Calculated properties

[PET-MAD-S 1.6+D3(BJ) (machine-learned potential)] trigonal Pb2Hg4SSe5 [P3m1]: ΔEf = -0.3 eV per atom
[PET-OMat-S (machine-learned potential)] HfCr2AlC2 [P63/mmc]: ΔEf = -0.4 eV per atom
[vdW-DF3-opt2] monoclinic Cd3Zn3S2Se4 [Cm] (remark: doubtful: it includes the strain energy of another functional's geometry): ΔEf = -0.7 eV per atom
[MACE-MPA-0 (machine-learned potential)] orthorhombic Cd2GeSe4 [Ama2]: ΔEf = -0.4 eV per atom
[r2SCAN+D4] C4H9NO4Te [Pc]: ΔEf = -0.6 eV per atom
[PET-OMAD-S (machine-learned potential)] rhombohedral GaAl4AsSb4 [R3m]: ΔEf = -0.1 eV per atom
[LAK] monoclinic Sn2SiGe2 [Cm] (remark: doubtful: it includes the strain energy of another functional's geometry): ΔEf = 0.1 eV per atom
[DFT-PBEsol] tetragonal CaTiMnP2 [I-4m2]: ΔEf = -0.9 eV per atom
[DFT (LDA)] monoclinic Ni3Sn4 [C2/m] (remark: doubtful: it includes the strain energy of another functional's geometry): ΔEf = -0.2 eV per atom; vs measured: formation enthalpy -168 kJ/mol
[r2SCAN+rVV10] monoclinic ScZrFeGe2 [C2/m]: ΔEf = -0.7 eV per atom
[PET-OMat-S (machine-learned potential)] orthorhombic Mo3Nb [Cmcm]: ΔEf = -0.1 eV per atom
[DFT-r2SCAN] rhombohedral OsNiF6 [R-3]: ΔEf = -2.0 eV per atom
[rMS-RPBEl] orthorhombic In2Al2SbAs3 [Cmmm]: ΔEf = 0.0 eV per atom
[SevenNet-l3i5+D3(BJ) (machine-learned potential)] Zn4HfGeO8 [C2/m]: ΔEf = -1.9 eV per atom
[r2SCAN+D3(BJ)] rhombohedral SbInSeTe2 [R3m]: ΔEf = -0.3 eV per atom
[revTPSS] InGa3PNAs2 [Pmm2] (remark: doubtful: it includes the strain energy of another functional's geometry): ΔEf = -0.1 eV per atom
[DFT-PBEsol] Hg3Cd5S7Se [P3m1]: ΔEf = -0.4 eV per atom
[DFT-PBEsol] tetragonal YInOTe2 [P4/nmm]: ΔEf = -1.6 eV per atom
[DFT-HSE06] monoclinic PdPtB [Cm] (remark: doubtful: it includes the strain energy of another functional's geometry): ΔEf = -0.4 eV per atom
[vdW-DF] rhombohedral In7GaAs5Sb3 [R3m] (remark: doubtful: it includes the strain energy of another functional's geometry): ΔEf = -0.2 eV per atom
[WC] cubic ZrTiCo2 [Fm-3m] (remark: doubtful: it includes the strain energy of another functional's geometry): ΔEf = -0.3 eV per atom
[AM05] hexagonal Ca3Mg3In2Ga [P-62m]: ΔEf = -0.3 eV per atom
[mBEEF] Zr3PtNiMnAl3 [P-6]: ΔEf = -0.7 eV per atom
[rev-vdW-DF2] monoclinic ZnAl2HfN4 [Pm] (remark: doubtful: it includes the strain energy of another functional's geometry): ΔEf = -1.3 eV per atom
[DFT-PBEsol] rhombohedral YPd4Cu2Cd [R-3m]: ΔEf = -0.4 eV per atom
[DFT-r2SCAN] monoclinic Ag2As2S7 [C2/m]: ΔEf = 0.2 eV per atom
[BEEF-vdW] ZnHgSeTe [P3m1]: ΔEf = -0.3 eV per atom
[BEEF-vdW] Ge4Sn2Te3Se3 [C2/m]: ΔEf = -0.2 eV per atom
[DFT-r2SCAN] monoclinic In2Ga3Sb5 [Cm]: ΔEf = -0.2 eV per atom
[DFT-r2SCAN] tetragonal mercury(II) sulfide [P42/mnm]: ΔEf = -0.2 eV per atom; vs measured: HgS (cinnabar (red), P3121): formation enthalpy -13.9 kcal/mol
[DFT-r2SCAN] triclinic Ta9S8 [P1]: ΔEf = -0.8 eV per atom
[DFT-PBEsol] tetragonal Hf4CB [I41md]: ΔEf = -0.5 eV per atom